{"compound": "CsCo2Se2 (cesium cobalt selenide)", "space_group": "I4/mmm", "method": "DFT-PBEsol", "mean density of states in a window of roughly ±0.4 eV centred on EF [states/eV per atom]": 0.864, "spin polarisation near the Fermi level [%]": 23.56, "largest single-site spin moment (m_max) [Bohr magnetons]": 0.747, "lab value": "ordered moment 0.772 μB (single crystal, for Co, 10 K, single-crystal neutron diffraction)"}
{"compound": "Co-Pt-Ni compound Co2Pt6Ni", "space_group": "Fmmm", "method": "DFT-r2SCAN", "mean density of states in a window of roughly ±0.2 eV centred on EF [states/eV per atom]": 0.718, "spin polarisation near the Fermi level [%]": -51.54, "largest single-site spin moment (m_max) [Bohr magnetons]": 2.261}
{"compound": "cubic BaSnO3", "space_group": "Pm-3m", "system": "Gd substituting for Ba, 7.14% Gd", "method": "DFT-PBEsol", "a-axis lattice constant [Å]": 4.128, "average distance from the impurity site to the 12 nearest atoms [Å]": 2.817, "relative change in mean atomic volume [%]": 0.478}
{"compound": "Y-Rh-Zn-Cd compound YRhZn2Cd2", "space_group": "Imm2", "method": "DFT-r2SCAN", "highest zone-center phonon frequency of the computed cell [cm⁻¹]": 277.9}
{"compound": "Cr3Si-type Nb3Al", "system": "Ti_Nb, 1/24 substitution", "method": "BEEF-vdW", "mean density of states in a window of roughly ±0.4 eV centred on EF [states/eV per atom]": 1.262}
{"compound": "Ga2AlTe3 (gallium aluminum telluride)", "space_group": "C2/m", "system": "Xe_i⁰, 36-atom cell, chemical potentials of the pure elements", "method": "r2SCAN+D3(BJ)", "defect formation enthalpy ΔHf [eV]": 3.7}
{"compound": "Sr2CaLaTe4 (strontium calcium lanthanum telluride)", "space_group": "P2/m", "method": "DFT-PBEsol", "S-wave velocity of the polycrystalline material [km/s]": 2.127, "Debye temperature (elastic) [K]": 218.0}
{"compound": "YAlGeO5", "space_group": "Pbam", "system": "F_O (next to 2 Ge), 1/20 substitution", "method": "DFT-r2SCAN", "total magnetic moment per cell [Bohr magnetons]": 1, "largest single-site spin moment (m_max) [Bohr magnetons]": 0.127}
{"compound": "Ba3Sr3Mg3Zn2HgN3", "space_group": "Pmmm", "method": "DFT (LDA)", "remark": "doubtful: it includes the strain energy of another functional's geometry", "heat of formation [eV/atom]": -0.5}
{"compound": "Sc-Hf-Ir compound ScHf2Ir9", "space_group": "P4/mmm", "method": "rMS-RPBEl", "mean density of states in a window of roughly ±0.4 eV centred on EF [states/eV per atom]": 0.847}
{"compound": "Hf-Mo-Pd compound Hf2MoPd", "space_group": "P4/mmm", "method": "DFT (LDA)", "mean density of states in a window of roughly ±0.2 eV centred on EF [states/eV per atom]": 0.673, "mean Fermi speed [10⁵ m/s]": 4.052}
{"compound": "Pt-Cu-Al compound PtCu3Al4", "space_group": "Im-3m", "method": "PET-OMat-S (machine-learned potential)", "V/N [Å^3/atom]": 14}
{"compound": "BaOsFeO6 (barium osmium iron oxide)", "space_group": "P312", "system": "F_i⁰, 27-atom cell, chemical potentials of the pure elements", "method": "DFT-r2SCAN", "remark": "doubtful: the cells may be in different spin or electronic states, so their differences needn't come from the stated change", "defect formation enthalpy ΔHf [eV]": -2.4}
{"compound": "Ti3Rh2Pt2", "space_group": "C2/m", "system": "Al substituting for Pt, 1 in 8", "method": "DFT-HSE06", "substitution energy [eV]": 0.5}
{"compound": "NaMgCuF6 (sodium magnesium copper fluoride)", "space_group": "P312", "system": "(11-20) slab, 10.3-Å-thick slab", "method": "DFT-PBEsol", "calculated E_gap [eV]": 0.7}
{"compound": "WMoSTe3", "space_group": "Pm", "method": "PBEsol+DMFT", "maximum long-time d-shell magnetic moment in the paramagnetic phase [Bohr magnetons]": 0.116, "max. d-shell μ_inst [Bohr magnetons]": 1.736}
{"compound": "Sr-Ga-Al compound Sr3Ga3Al2", "space_group": "P21/m", "method": "DFT-r2SCAN", "a-axis lattice constant [Å]": 4.655, "unit-cell edge length b [Å]": 15.54, "lattice constant c [Å]": 6.145}
{"compound": "Pt2Si3 (platinum silicide)", "space_group": "P63/mmc", "system": "(10-10) slab, 13.5-Å-thick slab", "method": "DFT-PBEsol", "mean density of states in a window of roughly ±0.2 eV centred on EF [states/eV per atom]": 0.411}
{"compound": "Mn-Fe-Pt-Ni compound Mn2Fe3Pt2Ni3", "space_group": "P4mm", "system": "(110) slab, 5.5-Å-thick slab", "method": "r2SCAN+rVV10", "remark": "not the ground state", "calculated E_gap [eV]": 0.0}
{"compound": "SrCuTeO6", "space_group": "P312", "system": "Li_i⁰, 27-atom cell, chemical potentials of the pure elements", "method": "DFT-PBEsol", "defect formation enthalpy ΔHf [eV]": -3.6}
{"compound": "NiHfP2 (nickel hafnium phosphide)", "space_group": "P4/nmm", "system": "P_i⁰, supercell of 32 atoms", "method": "rVV10", "remark": "doubtful: the average over energy may be far from the value at the Fermi level itself, and can even change the other way", "mean density of states in a window of roughly ±0.4 eV centred on EF [states/eV per atom]": 0.404}
{"compound": "CdZn3S2Se2", "space_group": "Pm", "system": "Mg substituting for Zn (site 2 of 3), 1 in 12", "method": "DFT-r2SCAN", "a-axis lattice constant [Å]": 6.549, "unit-cell edge length b [Å]": 3.990, "lattice constant c [Å]": 6.961, "average distance from the impurity site to the 4 nearest atoms [Å]": 2.522, "relative change in mean atomic volume [%]": 0.925}
{"compound": "Pt2Si (platinum silicide)", "space_group": "P31m", "system": "Cr_Pt (4-fold site), 1/18 substitution", "method": "DFT-PBEsol", "substitution energy [eV]": 1.3}
{"compound": "CdZn2STeSe", "space_group": "Cm", "method": "DFT-r2SCAN", "mh* (harmonic average over directions) [m₀]": 0.277, "energy of mixing ΔE_mix (reference states: CdZn2STe2 and CdZn2SSe2, both in space group P3m1) [meV atom⁻¹]": 6.937}